Co2FeS4 in Fd-3m was studied in r²SCAN, where its closest Co–S contact distance equals 2.26 angstrom and its closest Fe–S contact distance equals 2.27 angstrom.
tetragonal La2Pt4P3 in I-4m2 was studied in r²SCAN, where its DOS at E_F with SOC equals 0.27 per eV per atom and its SOC-corrected cohesive energy equals 5.51 eV atom⁻¹.
Ba3LaRu2O9 in P63/mmc was studied in r2SCAN shifted to the HSE06 gap, where its n(E ⊥ c) at 589 nm equals 2.11 and its refractive index n_c at 589 nm equals 2.73.
Within r2SCAN+rVV10, C8H18Cl2Cu2S2 in P21/c is found to have a volume of 9 Å³ per atom. Experiment gives it a volume of 9.87 Å³/atom (298 K, diffraction).
tetragonal CaEuH2Br2 in P4mm was studied in r²SCAN, where its net spin moment equals 1.2 Bohr magnetons per atom.
monoclinic NaHgIF2 in P2_1/m was studied in r2SCAN+rVV10, where its conduction-band effective mass at 12° from the a axis equals 0.31 m₀, its electron mass parallel to the b-axis equals 0.54 m₀ and its m_e* at 12° from the ab-plane normal equals 0.55 m₀.
orthorhombic ScNiAl4 in Cmcm was studied in r²SCAN, where its C44 equals 60.5 GPa, its C55 equals 86.6 GPa and its C66 equals 74.4 GPa.
trigonal KAgInBr6 in P312 was studied in r2SCAN+rVV10, where its saturation magnetization equals 0.040 T and its spin polarisation at the Fermi level equals -100 %.
Within HSE, monoclinic CuInTiS3 in P2_1/m is found to have a theoretical band gap of 0.5 eV.
Within r²SCAN, rhombohedral ordered Sr0.25Ca0.75Mg2 in R3m is found to have an absorption cross section per unit volume of a small sphere in water from 400 to 700 nm of 34 μm²/μm³ and an absorption cross section per unit volume of a small sphere in water from 700 to 1350 nm of 2.3 μm²/μm³.
trigonal RbLiTcBr6 in P-31c was studied in r2SCAN+rVV10, where its volume equals 33 Å³ per atom.
orthorhombic Rb5SbO4Br2 in Amm2 was studied in r2SCAN+rVV10, where its electron effective mass for density of states calculations equals 0.51 m₀, its N_c at room temperature equals 9.2e+18 cm⁻³, its energy difference between the first and second conduction bands equals 2.18 eV, its valence-band hole effective mass equals 4.6 m₀, its hole density-of-states effective mass equals 5.3 m₀ and its effective density of states for holes at room temperature equals 3e+20 cm⁻³.
rhombohedral MnCu4Zn3 in R-3m was studied in r²SCAN, where its formation energy equals -0.1 eV atom⁻¹.
triclinic C8H36N4O16P4 in P-1 was studied in r2SCAN+rVV10 shifted to the HSE06 gap, where its lowest photon energy with direct absorption coefficient α_dir ≥ 1 μm⁻¹ equals 7.68 eV, its theoretical blueshift of the absorption onset from the bandgap equals 0.40 eV, its lowest photon energy with direct absorption coefficient α_dir ≥ 10 μm⁻¹ equals 8.42 eV, its 589 nm absorption coefficient due to k-conserving transitions equals 0.00 per μm and its ideal solar cell efficiency η (thickness L = 0.5 μm, direct absorption) equals 0.0 %.
Within r²SCAN, NaAsTeO5 in P-1 is found to have a theoretical band gap of 3.8 eV.
Within r2SCAN+rVV10, monoclinic C7H6N2 in P2_1 is found to have an electron effective mass at 8° from the normal to the bc plane of 2.1 m₀, an electron effective mass along a direction 8° from [001] of 5.0 m₀ and an electron mass parallel to the b-axis of 8.9 m₀.
Within r2SCAN+rVV10, orthorhombic RbTlCu2Br4 in I222 is found to have a mean Bader effective charge Q_B of Rb of 0.84 e, a mean Bader effective charge Q_B of Tl of 0.69 e, a mean Bader effective charge Q_B of Cu of 0.44 e and a mean Bader effective charge Q_B of Br of -0.60 e.
hexagonal SrPd3In2 in P6_3/mmc was studied in r²SCAN, where its R at λ = 450 nm equals 46 %, its R at λ = 550 nm equals 49 %, its R at λ = 633 nm equals 58 % and its R at λ = 650 nm equals 62 %.
Within HSE, triclinic PtS2Cl6 in P-1 is found to have a theoretical band gap of 3.0 eV.
tetragonal ZrZn2In in P4/mmm was studied in r²SCAN, where its closest Zn–In contact distance equals 2.94 angstrom and its closest Zr–Zn contact distance equals 2.94 angstrom.
Within r²SCAN, hexagonal PrP3O9·3H2O in P-6 is found to have an ab-plane hole mass of 15 m₀ and a hole effective mass along the c axis of 15 m₀.
hexagonal ScCo6Ge4Si2 in P6/mmm was studied in r²SCAN, where its unscreened Drude ħω_p equals 3.44 eV, its lowest principal unscreened plasma frequency equals 2.01 eV, its first (lowest) plasmon energy equals 19.92 eV, its fraction of incident sunlight absorbed by an opaque specimen equals 47 %, its light transmittance τ_v of a 10 nm layer equals 35 % and its bandwidth of hyperbolic dispersion equals 0.24 eV.
PbMnO(BO3) in Pnma was studied in r2SCAN+U shifted to the HSE06 gap, where its n_∞ equals 2.08, its clamped-ion dielectric permittivity ε(∞) equals 4.34, its n at 589 nm equals 2.17, its long-wavelength Δn equals 0.145, its birefringence value (Δn) at λ = 589 nm equals 0.173 and its lowest photon energy with direct absorption coefficient α_dir ≥ 1 μm⁻¹ equals 2.78 eV.
Within r²SCAN, orthorhombic MgSiN2 in Pna21 is found to have a r2SCAN band gap without spin-orbit coupling of 4.76 eV. Experiment gives it a band gap of 5.6 eV (X-ray emission and absorption).